First-principles data

Calculations on dimanganese nitride (space group Pnnm) (+1% (001) biaxial strain) with MS0 yield a volume per atom of 10.0 Å3/atom.

Calculations on AlCuNi (space group Imma) (pressurized to 6 GPa) with LDA yield a volume per atom of 11.5 Å3/atom.

With r2SCAN, we obtain for Mn2Fe3Co2 (space group Cm) (remark: doubtful) a volume per atom of 12.2 Å3/atom.

Calculations on Ga<sub>6</sub>N<sub>2</sub>P<sub>3</sub>As (space group P3m1) with PET-OMAD-S (machine-learned potential) yield a volume per atom of 17.4 Å3/atom.

With r2SCAN, we obtain for ordered Cd<sub>0.8</sub>Zn<sub>0.2</sub>O (space group R3m) a volume per atom of 15.5 Å3/atom.

With PBEsol, we obtain for Zn5S4Te (space group I-4) a volume per atom of 20.8 Å3/atom.

Calculations on HfZr2N (space group Immm) (-0.75% biaxial strain in the (001) plane) with PBEsol yield a volume per atom of 17.4 Å3/atom.

With PET-OMAD-S (machine-learned potential), we obtain for SrHg<sub>4</sub>As<sub>2</sub> (space group R-3m) (under uniaxial strain of -2.4% in the [11-20] direction) a volume per atom of 24.2 Å3/atom.

With r2SCAN, we obtain for Ti4Ge2SnPb (space group P2/m) a volume per atom of 19.6 Å3/atom.

With rMS-RPBEl, we obtain for MoTa<sub>2</sub>Ti (space group Fm-3m) a volume per atom of 16.9 Å3/atom.

Calculations on W<sub>2</sub>Ta<sub>3</sub>CN<sub>4</sub> (space group P3m1) with PET-OMat-S (machine-learned potential) yield a volume per atom of 10.8 Å3/atom.

As measured, C6H8N2O2 (P21/c) has a volume of 8.64 Å³/atom (173 K, diffraction). Calculations on C<sub>6</sub>H<sub>8</sub>N<sub>2</sub>O<sub>2</sub> (space group P2<sub>1</sub>/c) with rVV10 yield a volume per atom of 8.5 Å3/atom.

Calculations on Bi<sub>2</sub>FeBa<sub>7</sub>O<sub>2</sub> (space group I4/mmm) with MACE-MPA-0 (machine-learned potential) yield a volume per atom of 36.5 Å3/atom.

Calculations on BiCuAu<sub>2</sub> (space group P4/mmm) with PBEsol yield a volume per atom of 18.6 Å3/atom.

Calculations on Sr2Pt4AgSb3 (space group P-4m2) (-1.5% uniaxial strain along [001]) with PBEsol yield a volume per atom of 22.2 Å3/atom.

Calculations on Ni<sub>2</sub>Pt<sub>2</sub>CoFe<sub>3</sub> (space group Pmmm) with PET-OMat-S (machine-learned potential) yield a volume per atom of 12.5 Å3/atom.

Calculations on ordered GaP<sub>0.5</sub>As<sub>0.5</sub> (space group P3m1) with GFN1-xTB (tight binding) yield a volume per atom of 23.2 Å3/atom.

Calculations on Mn2Ga3 (space group P4/m) (no spin) with PBEsol yield a volume per atom of 12.9 Å3/atom.

With BEEF-vdW, we obtain for NbPb<sub>2</sub>O<sub>4</sub> (space group I4/mmm) a volume per atom of 15.7 Å3/atom.

Calculations on Pt<sub>5</sub>Co<sub>3</sub> (space group P4/mmm) with r2SCAN yield a volume per atom of 13.9 Å3/atom.

Experiment gives InAs (F-43m) a volume of 27.79 Å³/atom (diffraction). With PBEsol, we obtain for rocksalt indium(III) arsenide a volume per atom of 22.5 Å3/atom.

With PBEsol, we obtain for Fr2PdH4 (space group I4/mmm) a volume per atom of 24.7 Å3/atom.

Experiment gives C6H4S4 (P-1) at ambient pressure a volume of 14.46 Å³/atom (100 K, diffraction). Calculations on beta-tetrathiafulvalene (C<sub>6</sub>H<sub>4</sub>S<sub>4</sub>) (pressurized to 1 GPa) with HSE06+D3(BJ) yield a volume per atom of 13.1 Å3/atom.

Calculations on SnHfS<sub>3</sub>Te (space group P3m1) with r²SCAN+rVV10 yield a volume per atom of 25.1 Å3/atom.

In the lab, UPSe (P4/nmm) shows a volume of 21.30 Å³/atom (diffraction). Calculations on UPSe (space group P4/nmm) with r2SCAN yield a volume per atom of 21.8 Å3/atom.

With r2SCAN, we obtain for Hf2OCl5 (space group I4/mmm) (-2% biaxial strain in the (001) plane) a volume per atom of 26.4 Å3/atom.

With PBEsol, we obtain for GaB<sub>5</sub>N<sub>3</sub>P<sub>3</sub> (space group Cm) a volume per atom of 9.7 Å3/atom.

With PET-OMAD-S (machine-learned potential), we obtain for TiAg<sub>2</sub>Ba<sub>2</sub>Se<sub>4</sub>S (space group Cm) a volume per atom of 24.3 Å3/atom.

With PET-OMat-S (machine-learned potential), we obtain for NiPSiO (space group Pmc2<sub>1</sub>) (remark: doubtful: it relaxed to a cell whose proportions differ from the given one's by over 8%) a volume per atom of 15.8 Å3/atom.

With SOGGA, we obtain for ordered Hf<sub>0.5</sub>Zr<sub>0.5</sub>C (space group P-6m2) a volume per atom of 12.4 Å3/atom.

With HSE06, we obtain for Ru<sub>4</sub>OsCrTa<sub>6</sub> (space group Immm) (pressurized to 6 GPa) a volume per atom of 15.1 Å3/atom.

With r²SCAN+D3(BJ), we obtain for Zr3S2Se2Te2 (space group P3m1) (P3m1 order with 26% unlike pairs) a volume per atom of 27.0 Å3/atom.